{"compound": "Sc3Mn3Co10Ni2", "space_group": "Cm", "method": "DFT-r2SCAN", "density [g/cm^3]": 7.18, "energy of cohesion [eV per atom]": 4.61, "electronic DOS g(EF) [per eV per atom]": 0.718}
{"compound": "KBaCrF6", "space_group": "F-43m", "system": "double counting: following, kelvin: 600", "method": "PBEsol+DMFT at 600 K, paramagnetic", "maximum single-axis long-lived local moment of the paramagnetic phase from DMFT [μ_B]": 2.9, "largest instantaneous local magnetic moment along one axis from DMFT [μ_B]": 3.00}
{"compound": "tetragonal SrIF", "space_group": "P4/nmm, no. 129", "method": "an optimally tuned hybrid (PBE-based)", "SR exact-exchange weight from optimal tuning [%]": 48.2, "spatial spread of the Wannier orbital on which the hybrid functional is tuned [Å²]": 2.75}
{"compound": "orthorhombic Rb10Li4Fe5O20", "space_group": "Cmc21, no. 36", "method": "r2SCAN+U", "formation energy [eV per atom]": -1.55}
{"compound": "cubic Y4Ir7Ge6", "space_group": "Im-3m, no. 229", "method": "DFT-r2SCAN", "average volume per atom [Å³/atom]": 17.2}
{"compound": "tetragonal LaRu2AsP", "space_group": "P4/nmm, no. 129", "method": "DFT-PBEsol", "average volume per atom [Å³/atom]": 17.7}
{"compound": "LaSb2", "space_group": "Cmce", "method": "DFT-r2SCAN", "density [g/cm^3]": 6.79, "energy above the lowest-energy combination of other phases [meV atom⁻¹]": 3, "energy of cohesion [eV per atom]": 4.04, "electronic DOS g(EF) [per eV per atom]": 0.29}
{"compound": "rhombohedral Fe2In2Cr7S16", "space_group": "R3m, no. 160", "method": "DFT-r2SCAN", "computed Eg [eV]": 0.13}
{"compound": "orthorhombic C3O2", "space_group": "Cmc21, no. 36", "method": "r2SCAN+rVV10", "density [g/cm^3]": 2.17, "energy above the lowest-energy combination of other phases [meV atom⁻¹]": 263, "energy of cohesion [eV per atom]": 6.33}
{"compound": "orthorhombic K4Ba2MnSi2", "space_group": "Amm2, no. 38", "method": "DFT-r2SCAN", "average volume per atom [Å³/atom]": 49.2}
{"compound": "orthorhombic LiTl2Cl3", "space_group": "Cmcm, no. 63", "method": "r2SCAN+rVV10", "average volume per atom [Å³/atom]": 25.9}
{"compound": "triclinic NaB3O5", "space_group": "P1, no. 1", "method": "DFT-r2SCAN", "density [g/cm^3]": 2.17, "energy of cohesion [eV per atom]": 6.26, "expt.": "(Na2O)0.25(B2O3)0.75 (alloy, amorphous): density 2.266 g/cm³ (annealed glass, batch composition, Archimedes in kerosene)"}
{"compound": "orthorhombic MgMn2CrN4", "space_group": "Pmn21, no. 31", "method": "DFT-r2SCAN", "largest atomic magnetic moment [μ_B]": 3.55, "volume magnetization μ0M [T]": 0.00, "E(lowest non-FM order) − E(FM) [meV per magnetic atom]": -75}
{"compound": "C2Cl4F2", "space_group": "C2/m", "method": "r2SCAN+rVV10", "computed Eg [eV]": 5.23}
{"compound": "Mn2F5", "space_group": "Cmcm", "method": "r2SCAN+U", "largest atomic magnetic moment [μ_B]": 4.07, "volume magnetization μ0M [T]": 0.00, "E(lowest non-FM order) − E(FM) [meV per magnetic atom]": -8}
{"compound": "tetragonal Li2RuH8", "space_group": "I-42m, no. 121", "method": "PBEsol, harmonic", "minimum PBEsol ω_opt at Γ (< 0 if imaginary) [cm-1]": 63, "GGA-PBEsol frequency of the top Gamma-point phonon excluding the LO shift [cm-1]": 2031, "lowest cell-doubling zone-boundary phonon frequency from PBEsol (imaginary frequencies given as negative) [cm-1]": -98, "PBEsol minimum phonon frequency ω_min (negative if imaginary, otherwise set to 0) [cm-1]": -98, "maximum phonon frequency (PBEsol) [cm-1]": 2048}
{"compound": "orthorhombic Gd2Ni2Al", "space_group": "Immm, no. 71", "method": "DFT-r2SCAN", "formation energy [eV per atom]": -0.46}
{"compound": "orthorhombic PbHfO3", "space_group": "Pna21, no. 33", "method": "DFT-PBE", "average volume per atom [Å³/atom]": 14.4, "expt.": "PbHfO3 (Pbam): volume 14.12 Å³/atom (diffraction)"}
{"compound": "tetragonal CsAgI3", "space_group": "I4/mmm, no. 139", "method": "r2SCAN+rVV10", "average volume per atom [Å³/atom]": 39.0}
{"compound": "hexagonal BiCl3", "space_group": "P63, no. 173", "method": "r2SCAN+rVV10", "formation energy [eV per atom]": -1.21, "expt.": "BiCl3 (phase not stated): formation enthalpy -379.1 kJ/mol (298 K)"}
{"compound": "tetragonal AgSi2BP4", "space_group": "I-42m, no. 121", "method": "HSEsol", "average volume per atom [Å³/atom]": 16.6}
{"compound": "trigonal BaV3S6I2", "space_group": "P321, no. 150", "method": "Slack's formula on r2SCAN's elastic constants", "lattice thermal conductivity estimated with the Slack equation at 300 K [W/(m·K)]": 0.1}
{"compound": "orthorhombic Ta5Nb6Re3Os4", "space_group": "Cmmm, no. 65", "method": "DFT-r2SCAN", "formation energy [eV per atom]": -0.35}
{"compound": "NaLaHf2O6", "space_group": "R3", "method": "r2SCAN+rVV10", "magnetic moment [μB/atom]": 0.00}